How well do first-principles methods describe RbVCl3 (P63/mmc)?

Lattice constant c
- calculated, PBE: 6.241 Å
- expt.: 5.985 Å (diffraction)

Lattice constant a
- calculated, PBE: 7.143 Å
- expt.: 7.051 Å (diffraction)

Volume
- calculated, HSE06: 26.91 Å³/atom
- calculated, PBE+U: 27.83 Å³/atom
- calculated, r2SCAN+U+rVV10: 25.17 Å³/atom
- calculated, PET-OMat-S (machine-learned potential): 27.74 Å³/atom
- calculated, r2SCAN+rVV10: 24.8 Å³/atom
- calculated, r²SCAN: 25.82 Å³/atom
- calculated, MACE-MPA-0 (machine-learned potential): 26.66 Å³/atom
- calculated, r2SCAN+U: 26.19 Å³/atom
- calculated, LDA: 22.28 Å³/atom
- calculated, HSE06+D3: 24.54 Å³/atom
- calculated, PBE: 26.75 Å³/atom
- expt.: 25.77 Å³/atom (diffraction)